Calculated properties

Crystal  Space group  System  Functional  Computed band gap [eV]  experiment
Ga2Te5  I4/m  -  HSE06+D3  1.28  Ga2Te5 (I4/m): smallest direct gap 1.36 eV (film, optical absorption corrected for scattering)
Mg2BeTa6O11  P3m1  -  HSE06 hybrid DFT  1.38  -
PtSe2  Fd-3m  -  HSE06 hybrid DFT  1.34  PtSe2 (1T, P-3m1): band gap 0.62 eV (film, bilayer, scanning tunneling spectroscopy)
Mg2SeS  R-3m  -  r2SCAN meta-GGA  2.66  -
Nb2AlGdO6  Ima2  -  HSE06 hybrid DFT  2.22  -
InGe3Te  P3m1  -  HSE06 hybrid DFT  0.19  -
AuRb  Fm-3m  -  DD-r2SCANH with spin-orbit coupling  3.48  -
Mg3Sb2  P-3m1  -  HSE06 hybrid DFT  0.62  band gap 0.82 eV (α, 298 K)
Mg6Sn2NH  Fm-3m  -  HSE06 hybrid DFT  0.00  -
LiScPt  Cmcm  -  BEEF-vdW  0.00  -
Ag5Li3Si4P8  P2  -  DD-r2SCANH with spin-orbit coupling  1.09  -
NiMgO2  P4/mmm  -  r2SCANh  4.17  -
Al2BaSi2O8  P21/c  -  HSE06 hybrid DFT  6.70  -
HgIBr  Cmc21  -  HSE06 hybrid DFT  2.90  HgIBr (alloy, Cmc21): band gap 2.7 eV (approximate absorption edge from UV-vis diffuse reflectance)
Be2LaB3O8  Cc  -  r2SCAN+rVV10  5.13  -
VTaRbO5F  Cc  no spin  r2SCAN meta-GGA  3.10  -
WTiMgO6  R3  -  HSE06 hybrid DFT  4.50  -
PdCuTe2  P-3m1  -  DFT (PBEsol)  0.00  -
In3Tl3Se2S4  C2/m  -  HSE06 hybrid DFT  1.06  -
BaIr2B2  I4/mmm  -  HSE06 hybrid DFT  0.00  -
LaCsSiO4  Pnma  -  HSE06 hybrid DFT  6.40  -
LaTlO3  Pnma  -  HSE06 hybrid DFT  1.93  -
wurtzite CdS  -  -  HSE06+D3  2.28  band gap 2.53 eV (298 K)
Tl2GeS4  P21/c  -  DD-r2SCANH with spin-orbit coupling  2.76  -